First-principles data

PbSiGe2 (P3m1) (-2.25% uniaxial strain along [0001]) was studied in r2SCAN, where its unit-cell edge length a equals 4.198 Å, its lattice constant c equals 13.55 Å, its volumetric mass density equals 6.110 g/cc, its average nearest-neighbor distance equals 2.485 Å, its minimum first-shell distance around Si equals 2.365 Å and its largest Si–ligand distance in the first coordination shell equals 2.661 Å. Within MACE-MPA-0 (machine-learned potential), Sr2TaSnO6 (P4/mmm) is found to have an average volume per atom of 13.9 Å^3/atom. Within r2SCAN, MoSeTe (P-6m2) (remark: doubtful: it includes the strain energy of another functional's geometry) is found to have a formation energy per atom of -0.49 eV per atom. Within PET-OMAD-S (machine-learned potential), TiTaMo4 (P2/m) (-1.5% biaxial strain in the (001) plane) is found to have a strain-induced change in total energy of 6.543 meV atom⁻¹ and a direction-averaged in-plane stress σip (positive for tension) of -4.414 GPa. Ti3VC2N2 (R3m) (under biaxial strain of -3% in the (0001) plane) was studied in PBEsol, where its near-Fermi-level density of states (DOS, window half-width ≈ 0.2 eV) equals 0.392 states/eV per atom, its strain-induced change in total energy equals 33.70 meV atom⁻¹ and its direction-averaged in-plane stress σip (positive for tension) equals -19.72 GPa. Ag2SnCl6 (P4/mnc) was studied in MACE-MPA-0 (machine-learned potential), where its formation energy per atom equals -0.83 eV per atom. WMo2ReS8 (P-6m2) (under biaxial strain of +2.4% in the (0001) plane) was studied in PBE+D3(BJ), where its unit-cell edge length a equals 3.222 Å, its lattice constant c equals 23.78 Å, its volumetric mass density equals 6.357 g/cc, its average nearest-neighbor distance equals 2.410 Å, its minimum first-shell distance around Mo equals 2.416 Å and its largest Mo–ligand distance in the first coordination shell equals 2.416 Å. Within r2SCAN, B3NAs2 (Imm2) is found to have a hole conductivity effective mass (directional harmonic mean) of 0.237 mₑ. Within SCAN, NiAs-type vanadium(II) sulfide is found to have an average volume per atom of 13.2 Å^3/atom. Experimentally, VS (P63/mmc) has a volume of 14.21 Å³/atom (diffraction). C40 tungsten silicide was studied in PBE, where its unit-cell edge length a equals 4.619 Å, its lattice constant c equals 6.651 Å, its volumetric mass density equals 9.731 g/cc and its average nearest-neighbor distance equals 2.581 Å. In the lab, it shows a = 4.61, c = 6.415 Å (hexagonal C40) and a density of 10.12 g/cm³ (CrSi2 type (C40), X-ray density). ordered Si0.5Ge0.5 (Ama2) (+1.6% strain along [100], no Poisson relaxation) was studied in r2SCAN, where its average nearest-neighbor distance equals 2.387 Å, its minimum first-shell distance around Si equals 2.370 Å and its largest Si–ligand distance in the first coordination shell equals 2.426 Å. CrFeO3 (R3c) was studied in LDA+U, where its net spin moment equals 0.00 Bohr magnetons per atom.